Simulation summary

In the lab, PbSe (Fm-3m) shows a volume of 28.45 Å³/atom (120 K, diffraction). rock-salt PbSe (Fm-3m) was studied in DFT-PBEsol, where its volume equals 28.4 Å³ per atom. Li2CuSb (P63/mmc) was studied in DFT-PBEsol, where its formation energy equals -0.41 eV per atom. tetragonal RhCuAl2 (P4/mmm, #123) was studied in DFT-PBEsol, where its volume equals 13.0 Å³ per atom. Experiment gives LiBr (Fm-3m) an optical gap of 7.2 eV (lowest absorption peak). rock-salt LiBr was studied in LDA (VWN), where its calculated smallest direct gap equals 4.873 eV. In the lab, unstrained Nb3Sn (Pm-3n) shows a volume of 18.64 Å³/atom (diffraction). Within DFT-PBEsol, cubic Nb3Sn (+1.5% biaxial strain in the (001) plane) is found to have a volume of 18.5 Å³ per atom. Within SCAN, hexagonal ZrC2 (P6/mmm, #191) (on the lattice of ZrB2) is found to have a density of states within about 0.2 eV of the Fermi level of 0.306 states/eV per atom and a mean Fermi velocity of 8.363 10⁵ m/s. Within DFT-PBEsol, rock-salt CaSe (Fm-3m) is found to have a shear modulus (Hill average) of 34.85 GPa, a Young's modulus (Hill average) of 85.53 GPa, an elastic constant C11 of 118.8 GPa, an elastic constant C12 of 18.96 GPa, an elastic constant C44 of 27.31 GPa and a Poisson's ratio (Hill average) of 0.227. Within DFT-r2SCAN, trigonal TiHfCN (P3m1, #156) is found to have a calculated band gap of 0.00 eV. hexagonal ordered MoAs0.5P0.5 (P-6m2, #187) was studied in DFT-PBEsol, where its density equals 8.280 g/cm³, its mean distance to the nearest neighbour equals 2.463 Å, its lattice constant a equals 3.252 Å, its lattice constant c equals 6.523 Å and its mean distance from the Mo site to its 6 nearest neighbours equals 2.487 Å. When Al4C3 (R-3m) is measured, the volume is 11.42 Å³/atom (diffraction). Within PET-OMat-S+D3(BJ) (machine-learned potential), rhombohedral Al4C3 is found to have a volume of 11.4 Å³ per atom. Within DFT-PBEsol, cubic CaAuSb (F-43m, #216) is found to have a Poisson's ratio (Hill average) of 0.293, a longitudinal speed of sound in a polycrystal of 3.692 km/s, a transverse speed of sound in a polycrystal of 1.997 km/s and an elastic Debye temperature of 226.6 K. Within DFT-PBEsol, rhombohedral ordered Hg0.5Zn0.5S0.5Se0.5 (R3m, #160) is found to have a bulk modulus of 60 GPa. trigonal Hf2VN3 (P-3m1, #164) (on the lattice of Hf2ZrN3) was studied in DFT-PBE, where its calculated band gap equals 0.00 eV. Within PET-OMAD-S (machine-learned potential), trigonal GaAl2P3 (P3m1, #156) is found to have an elastic constant C44 of 37.78 GPa, a Poisson's ratio (Hill average) of 0.275, a Vickers hardness (empirical estimate) of 6.519 GPa, a longitudinal speed of sound in a polycrystal of 6.867 km/s, a transverse speed of sound in a polycrystal of 3.828 km/s and an elastic Debye temperature of 464.8 K. Within DFT-r2SCAN, WGeV (I4mm) is found to have a volume of 14.4 Å³ per atom. cubic KBa (Pm-3m, #221) was studied in DFT-PBEsol, where its density equals 2.251 g/cm³, its mean distance to the nearest neighbour equals 4.389 Å, its mean distance from K to its 8 nearest neighbours equals 4.389 Å and its mean distance from Ba to its 8 nearest neighbours equals 4.389 Å. Within GW (G₀W₀@PBE), trigonal B2NP (P3m1, #156) (+2.4% uniaxial strain along [1-100]) is found to have a calculated band gap of 1.08 eV. tetragonal TaAgCo2 (P4/mmm, #123) was studied in DFT-PBEsol (remark: doubtful), where its density of states within about 0.2 eV of the Fermi level equals 0.153 states/eV per atom. Within DFT-PBEsol, tetragonal ordered Cs0.5Rb0.5Cl (P4/mmm, #123) is found to have a shear modulus (Hill average) of 7.33 GPa, a Young's modulus (Hill average) of 18.99 GPa, a highest zone-centre vibration of the computed cell of 128.3 cm⁻¹, an energy of mixing from RbCl and CsCl in the Fm-3m structure of 11.13 meV/atom, a Poisson's ratio (Hill average) of 0.296 and a longitudinal speed of sound in a polycrystal of 2.841 km/s. As measured, V (Im-3m) has a volume of 13.73 Å³/atom (diffraction). V (Im-3m) was studied in DFT-PBE, where its volume equals 13.5 Å³ per atom. Experimentally, OsSb2 (Pnnm) has a band gap of 0.2 eV. OsSb2 (Pnnm) was studied in B3PW91, where its calculated band gap equals 1.32 eV. cubic Ca3SbCl3 (Pm-3m, #221) was studied in PET-MAD-S 1.6 (machine-learned potential), where its bulk modulus equals 34 GPa. Measurements on CdP2O6 (orthorhombic, P212121) find a density of 3.88 g/cm³ (X-ray diffraction). Within DFT-PBEsol, trigonal CdP2O6 (P-31m, #162) is found to have a density of 5.109 g/cm³, a mean distance to the nearest neighbour of 1.774 Å, a lattice constant a of 4.543 Å, a lattice constant c of 4.915 Å and a mean distance from the P site to its 6 nearest neighbours of 1.709 Å. Within B3LYP, LiYS2 (R-3m) is found to have a calculated band gap of 3.25 eV.